Computed values

| formula | symmetry | case | functional | result | measured |
|---|---|---|---|---|---|
| Na6OTe2 | Fm-3m | - | r2SCAN+D3(BJ)-ATM | min. optical phonon freq. at Γ (imag. as negative) 39.34 1/cm; ε∞ (isotropic average) 4.814; directionally averaged long-wavelength refractive index 2.194; birefringence Δn (ne − no) 0.000 | - |
| ordered Sn0.2Si0.8C | Imm2 | - | GGA-PBEsol | CBM effective mass 0.29 m₀ | - |
| LiGeNO | Pmmn | - | GGA-PBEsol | min. optical phonon freq. at Γ (imag. as negative) 182.6 1/cm; ε∞ (isotropic average) 5.246; directionally averaged long-wavelength refractive index 2.290 | - |
| NiY2P | Amm2 | - | GGA-PBEsol | enthalpy of formation -1.03 eV per atom | - |
| MgBaC4 | Cmmm | - | r²SCAN | CBM effective mass 0.54 m₀ | - |
| ZrGe3Si2N8 | R-3m | - | MS0 | hole effective mass (harmonic mean over directions) 0.918 m₀ | - |
| CuAuV4C2 | P-6m2 | - | GGA-PBEsol | electron-phonon resistivity at 300 K 26.5 μΩ·cm | - |
| ZrGeSb | P4/nmm | +2% uniaxial strain along [001], other dimensions held | r²SCAN | min. optical phonon freq. at Γ (imag. as negative) 94.56 1/cm | - |
| Ba2CaB2O6 | R-3m | - | AFQMC | atomization energy per atom 6.237 eV per atom | - |
| In4LiI5 | R-3m | - | r2SCAN+SOC | V/N 39.3 Å^3/atom | - |
| Sb2S3 | P2_1/c | +1.6% (010) biaxial strain, out-of-plane dimension fixed | r2SCAN+D4 | calculated band gap 1.91 eV | unstrained Sb2S3 (Pnma): band gap 1.7 eV (0 K) |
| Zr2GeN | P6_3/mmc | - | PET-OMat-S (machine-learned potential) | elastic stiffness coefficient c44 102.5 GPa; isotropic Poisson ratio (VRH) 0.302; vL (polycrystal) 5.912 km/s; shear sound speed (polycrystalline) 3.151 km/s; elastic Debye temperature θD 416.1 K | - |
| SnGe3S8 | P-4 | - | PET-MAD-S 1.6 (machine-learned potential) | Hill-averaged shear modulus GH 14.60 GPa; VRH Young's modulus 36.13 GPa; elastic stiffness coefficient c11 40.24 GPa; elastic stiffness coefficient c12 2.75 GPa; elastic stiffness coefficient c13 23.27 GPa; elastic stiffness coefficient c33 42.29 GPa | - |
| GaNaGeO4 | I-4 | - | MACE-MPA-0 (machine-learned potential) | V/N 15.1 Å^3/atom | - |
| Pt2YSc | P4/mmm | - | GGA-PBEsol | D(E) averaged from about 0.2 eV below to about 0.2 eV above EF 0.612 states/eV per atom; ⟨vF⟩ 6.292 10⁵ m/s; Hill-averaged shear modulus GH 41.02 GPa; VRH Young's modulus 111.8 GPa; elastic stiffness coefficient c11 174.6 GPa; elastic stiffness coefficient c12 110.4 GPa | - |
| rock-salt BaO | Fm-3m | - | GGA-PBEsol | Hill-averaged shear modulus GH 37.63 GPa; VRH Young's modulus 97.27 GPa; elastic stiffness coefficient c11 136.1 GPa; elastic stiffness coefficient c12 49.07 GPa; elastic stiffness coefficient c44 34.16 GPa | shear modulus 35.55 GPa (rock salt, single crystal, 298 K, Hill average from single-crystal constants, ultrasonic pulse), C11 121 GPa (rocksalt), C12 48.1 GPa (single crystal, 293 K, ultrasonic), C44 33.7 GPa (experimental value quoted from Madelung's handbook) |